{"compound": "tetragonal SiGeC2", "space_group": "P-4m2, tetragonal", "method": "PET-OMAD-S (machine-learned potential)", "volume per atom [Å³ per atom]": 11}
{"compound": "tetragonal CoNiZn2", "space_group": "I4/mmm, tetragonal", "method": "DFT-HSE06", "volume per atom [Å³ per atom]": 12}
{"compound": "cubic C", "space_group": "Fd-3m, cubic", "system": "(110) biaxial strain, ε = -2.4%", "method": "CAM-B3LYP", "volume per atom [Å³ per atom]": 5, "measured": "unstrained C (Fd-3m): volume = 5.67 Å³/atom (diffraction)"}
{"compound": "orthorhombic ScInZr2N4", "space_group": "Cmmm, orthorhombic", "method": "HISS", "volume per atom [Å³ per atom]": 12}